Calculated properties

Q: What does EAM (force field) give for β1-Cu$_{3}$Al (uniaxial strain ∥ [111]: +0.75%)?
A: The average volume per atom is 11 A^3/atom.

Task: estimate the SOGGA11 result for SnGe$_{6}$C [#6].
Answer: average volume per atom 21 A^3/atom

Task: estimate the SCAN result for HfRhNiZn [I-4m2].
Answer: average volume per atom 14 A^3/atom

Task: estimate the DFT-PBEsol result for ordered InSb$_{0.5}$P$_{0.5}$ [#115].
Answer: average volume per atom 30 A^3/atom

Task: estimate the DFT-r2SCAN result for TiTeH$_{2}$ [#8].
Answer: average volume per atom 12 A^3/atom

Q: What does vdW-DF3-opt1 give for Ti$_{2}$Rh$_{6}$B [#225]?
A: The average volume per atom is 13 A^3/atom.

Q: What does vdW-DF-C09 give for CsScSe2 [R-3m]?
A: The average volume per atom is 28 A^3/atom.

Q: What does DFT-PBEsol give for Ca3Cu2Zn2P4 [P-3m1] (-1.5% uniaxial strain along [0001])?
A: The average volume per atom is 18 A^3/atom.
Measurements on unstrained Ca3Cu2Zn2P4 (P-3m1) find a volume of 18.71 Å³/atom (diffraction).